With r2SCAN+rVV10, we obtain for CaLa3Y2Te6 (C2/m) a states at Fermi level with spin-orbit coupling of 0.60 per eV per atom.

Calculations on rhombohedral Tl2H2Te (R-3m) with r2SCAN+rVV10 yield an electron mass (in the ab plane) of 0.23 m_e and an electron mass (along c) of 0.35 m_e.

With r2SCAN+rVV10, we obtain for rhombohedral Sr8CaP6 (R-3) a mean Bader charge (Sr) of 1.38 e, a mean Bader charge (Ca) of 1.43 e and a mean Bader charge (P) of -2.07 e.

With r2SCAN+rVV10 shifted to the HSE06 gap, we obtain for tetragonal Rb2ThI5Cl (I4mm) a refractive index at long wavelengths of 1.94, an electronic permittivity of 3.75, a refractive index at 589 nm of 2.01, a birefringence at long wavelengths of 0.031, a birefringence at 589 nm of 0.037 and a Abbe number of 17.

With DFT-r2SCAN, we obtain for trigonal HfPd3Al2 (P-3m1) a colour CIELAB (L*) of 75, a colour CIELAB (a*) of -1, a colour CIELAB (b*) of 11 and a colour CIELAB (C*) of 11.

With DFT-r2SCAN, we obtain for orthorhombic BaIr2In3 (Cmcm) a mean Bader basin volume (Ba) of 28.2 Å³, a mean Bader basin volume (Ir) of 24.8 Å³ and a mean Bader basin volume (In) of 21.2 Å³.

Calculations on Zr3Rh4Ge4 (Immm) with DFT-r2SCAN yield a volume of 16.5 Å³ per atom.

With r2SCAN+rVV10, we obtain for Tl3Sc2PuTe6 (C2/m) a net magnetic moment of 0.00 μB per atom.

Calculations on orthorhombic UOCl2 (Pbam) with r2SCAN+U yield a volume of 23.1 Å³ per atom. Experimentally, it has a volume of 22.60 Å³/atom (diffraction).

Calculations on hexagonal Zr2PdAs2 (P63/mmc) with DFT-r2SCAN yield a unscreened plasma energy of free electrons of 2.22 eV, a lowest plasmon of 17.91 eV, a sunlight absorbed by an opaque piece of 46 %, a daylight through a 10 nm film of 25 %, a width of hyperbolic range of 0.00 eV and a mean interband ε2 from 800 to 2500 nm of 38.

With DFT-r2SCAN, we obtain for SrIrGaAl3 (Pmma) a unscreened plasma energy of free electrons of 3.97 eV, a least unscreened plasma energy over polarisations of 3.11 eV, a lowest plasmon of 14.32 eV, a sunlight absorbed by an opaque piece of 49 %, a daylight through a 10 nm film of 16 % and a width of hyperbolic range of 0.00 eV.

Calculations on monoclinic Sc6SiTe3Se2 (C2/m) with DFT-r2SCAN yield a field gradient Vzz (Si) of 0.16 ×10²¹ V/m², a field gradient's asymmetry (Si) of 0.19, a field gradient Vzz (Se) of -1.76 ×10²¹ V/m² and a field gradient's asymmetry (Se) of 0.06.